crystal  space group  system  functional  remark  result  expt.
Ca3As2P  P-62m, hexagonal  +1.5% uniaxial strain along [0001]  rVV10  -  density of states within about 0.4 eV of the Fermi level 0.097 states/eV per atom  -
K2HgSiS2Se2  C2, monoclinic  -  r2SCAN  -  volume 26 Å³/atom  -
Ga2InAsSb2  Imm2, orthorhombic  -  PBEsol  -  volume 28 Å³/atom  -
BiAg2GaS4  I-4  -  MACE-MPA-0 (machine-learned potential)  -  formation energy -0.3 eV/atom  -
Ni3In  I4/mmm  -  r2SCAN  -  resistivity from phonons at 300 K (in the basal plane) 11.83 μΩ cm; resistivity from phonons at 300 K (along c) 7.245 μΩ cm; electron-phonon coupling constant λ 0.162; electrons' mean free path at 300 K 11.25 nm  Ni3In (P63/mmc): resistivity = 142 μΩ cm (film, 20 nm, in the basal plane, 300 K), resistivity = 201 μΩ cm (film, 90 nm, in the basal plane, 300 K)
indium mononitride  -  -  HSE06  -  volume 15 Å³/atom  volume = 15.39 Å³/atom (diffraction)
Ca3NP  P63/mmc  -  PBEsol  -  highest zone-centre vibration of the computed cell 640.2 cm⁻¹  -
Ra4SbP3H4  R3m, rhombohedral  -  r2SCAN  -  hole mass (harmonic mean over directions) 0.331 m_e  -
YAgSe2  P-42_1m, tetragonal  -  rev-vdW-DF2  -  hole mass (harmonic mean over directions) 0.535 m_e  -
NbTiSi4  C2/m, monoclinic  -  HSE06  -  formation energy -0.4 eV/atom  -
NaAgCl6  R-3  -  M11-L  doubtful: the gap is so narrow that the bands may be inverted  mean electron effective mass 2.97 m_e  -
KLiBe2P2  P-3m1, trigonal  -  PBEsol  -  shear modulus (Hill average) 39.48 GPa; Young's modulus (Hill average) 93.78 GPa; elastic constant C11 173.8 GPa; elastic constant C12 35.13 GPa; elastic constant C13 20.55 GPa  -